DFT results

DFT (r2SCAN) run on PtCu [Pmma] finished: N(E) within ~0.2 eV of E_F = 0.731 states/eV per atom
DFT (PBEsol) run on Cu5Ag2 [I4/mmm] finished: N(E) within ~0.2 eV of E_F = 0.297 states/eV per atom
DFT (r2SCAN) run on L12 Fe3Ge, under biaxial strain of +3% in the (001) plane finished: N(E) within ~0.2 eV of E_F = 0.405 states/eV per atom, Fermi-surface average of v_F = 5.197 10⁵ m/s, spin polarization near the Fermi level = 0.91 %, maximum local spin moment = 2.751 Bohr magnetons, ΔE vs. the undeformed cell = 10.37 meV atom⁻¹, mean biaxial stress (tension positive) = 4.127 GPa; vs expt.: unstrained Fe3Ge (Pm-3m): ordered moment 2.2 μB (for Fe, magnetization and Mossbauer spectroscopy)
hybrid DFT (HSE06) run on TiCo2Si2 [I4/mmm], at the lattice parameters of Co2HfSi2 finished: N(E) within ~0.2 eV of E_F = 0.334 states/eV per atom
DFT (r2SCAN) run on Au6NiPd [I4/mmm], under biaxial strain of -1% in the (001) plane finished: N(E) within ~0.2 eV of E_F = 0.471 states/eV per atom, ΔE vs. the undeformed cell = 0.675 meV atom⁻¹, mean biaxial stress (tension positive) = -0.456 GPa
DFT (r2SCAN) run on TaTlCsCl6 [P3m1], under biaxial strain of +3% in the (0001) plane finished: N(E) within ~0.2 eV of E_F = 1.181 states/eV per atom, ΔE vs. the undeformed cell = 5.334 meV atom⁻¹, mean biaxial stress (tension positive) = 1.012 GPa
rev-vdW-DF2 run on SnNi5S2 [I4/mmm] finished: N(E) within ~0.2 eV of E_F = 0.690 states/eV per atom
DFT (r2SCAN) run on Au2Cu2AgPd3 [R3m] finished: N(E) within ~0.2 eV of E_F = 0.334 states/eV per atom
rVV10 run on Hf6C3N [C2] finished: N(E) within ~0.2 eV of E_F = 0.406 states/eV per atom
rSCAN run on NiRuMoW [Pmm2], uniaxial [010] strain of +1.6% finished: N(E) within ~0.2 eV of E_F = 0.944 states/eV per atom, Fermi-surface average of v_F = 3.595 10⁵ m/s
DFT-LDA run on Pt3FeB4 [Pmm2], at the lattice parameters of FeNi3B4 finished: N(E) within ~0.2 eV of E_F = 0.311 states/eV per atom
DFT (PBEsol) run on Y4Na4Ba [I4/mmm] finished: N(E) within ~0.2 eV of E_F = 1.358 states/eV per atom, elastic stiffness c11 = 43.40 GPa, elastic stiffness c12 = -0.55 GPa, elastic stiffness c13 = 16.15 GPa, elastic stiffness c33 = 27.65 GPa, elastic stiffness c44 = 11.25 GPa